Simulation summary

tetragonal Cd₃BeS₄ in I4̄2m; G0W0 with spin-orbit coupling; theoretical bandgap: 3.03 eV
cubic TiTa₃ in Fm3̄m; r²SCAN; ΔEf: 0.06 eV/atom
tetragonal BeCdGe₂P₄ in I4̄; Boltzmann equation in r2SCAN+rVV10; off-diagonal fraction κOD/κL at 300 K (BTE, r2SCAN): 0.27 %; ratio of maximum to minimum directional lattice thermal conductivity at 300 K from the Boltzmann transport equation with the r2SCAN functional: 1.22; minimum over directions of the lattice thermal conductivity κl at 300 K from r2SCAN Boltzmann transport: 17.73 W/(m·K); average frequency-normalised phonon linewidth at 300 K (Boltzmann transport, r2SCAN): 0.47 %; r²SCAN+rVV10 κl,avg at T = 300 K: 20.4 W/(m·K)
monoclinic RbAlS₃ in Cc; r²SCAN; mean atomic volume: 28.0 Å³ per atom
(107) tetragonal Mg₃Ag₄ surface in I4/mmm; r²SCAN; vacuum work function: 4.10 eV
Zr3Os in I-42m, (210) surface; r²SCAN; vacuum work function: 3.80 eV
CdZn2Te3 in Imm2; r²SCAN; magnetic moment per atom: 0.00 μB/atom
(023) orthorhombic Ti₄BeN₂ surface in Cmcm; r²SCAN; vacuum work function: 3.63 eV
Li8TaO6 in P-1; r²SCAN; B0: 106 GPa
(113) tetragonal Li₄HgBi₃ surface in P4/mmm; r2SCAN+rVV10; vacuum work function: 3.80 eV
kotulskite (palladium monotelluride); r2SCAN, from the Fermi surface; average unscreened plasma frequency: 5.54 eV
triclinic Hg₃Bi₄Sb₂ in P1̄; r2SCAN+rVV10; shear modulus of elasticity: 10 GPa; elastic modulus: 27 GPa
tetragonal Ag₂CdSiTe₄ in I4̄2m; strained cells' levels (r2SCAN, without spin-orbit coupling); conduction-band deformation potential: 5.1 eV
K2ZnO2 in Ibam; r2SCAN's bands fitted to HSE06's (with spin-orbit coupling); input bandgap (HSE06+SOC): 3.62 eV
TaRu3 in Pm-3m; r²SCAN; shear modulus of elasticity: 140 GPa; elastic modulus: 364 GPa
cubic AgZn₇ in Fm3̄m; r²SCAN; magnetic moment per atom: 0.00 μB/atom
(112̄0) rhombohedral ordered Hg₀.₅Zn₀.₅Te₀.₅S₀.₅ surface in R3m; r2SCAN+rVV10; surface energy γ: 0.38 J m-2
hexagonal Ca₂CuBe₂P₃ in P6₃/mmc; r2SCAN+rVV10; shear modulus of elasticity: 59 GPa; elastic modulus: 144 GPa
α-iron tetraphosphide in P2₁/c; r²SCAN; a-axis lattice thermal conductivity at 300 K (r2SCAN, phonon BTE): 37.60 W/(m·K); κph(300 K) parallel to b from the Peierls–Boltzmann equation at the r²SCAN level: 29.56 W/(m·K); phonon thermal conductivity along the c axis at 300 K from r2SCAN Boltzmann transport calculations: 35.80 W/(m·K); phonon mean free path at which the normalized cumulative κL reaches 0.5 (BTE with r2SCAN, T = 300 K): 101.8 nm; isotope-pure κph at T = 300 K, averaged over directions (BTE, r2SCAN): 34.63 W/(m·K); four-phonon scattering fraction for heat-carrying modes at 300 K from the Boltzmann transport equation with r2SCAN: 2.7 %
rhombohedral ordered Mg₀.₅Zn₀.₅Te₀.₅Se₀.₅ in R3m, carriers: electrons; PBEsol, with HSE06's band energies; μn from full matrix elements, maximum over axes: 650 cm2/V·s; μn in the basal plane of a hexagonal, trigonal or tetragonal structure: 650 cm2/V·s; electron mobility along the c axis of a tetragonal, trigonal or hexagonal crystal: 600 cm2/V·s; μ(m*_DOS/m0)^(3/2) for electrons: 41 cm2/V·s; electron transport lifetime τtr: 62 fs; absolute value of the Seebeck coefficient S at n = 10¹⁸ cm⁻³ (n-type, same model): 230 uV/K
rhombohedral Mn₃TeO₆ (manganese orthotellurate) in R3̄; r2SCAN+U; theoretical bandgap: 1.55 eV [measured: optical gap = 2.6 eV (from a plot for an indirect gap, at room temperature, by diffuse reflectance, on a powder)]
monoclinic ordered Mg₀.₁₂₅Zn₀.₈₇₅O in Cm; r²SCAN; density: 5.36 g/cc; signed distance to the hull of all other phases (positive above): 12 meV per atom; E_coh: 3.96 eV/atom
hexagonal Cu₂Sn in P6₃/mmc; vdW-DF3-opt2; magnetic moment per atom: 0.00 μB/atom
GaPO4 in C2221; B3LYP; mean atomic volume: 15.4 Å³ per atom [measured: volume = 13.89 Å³/atom (diffraction)]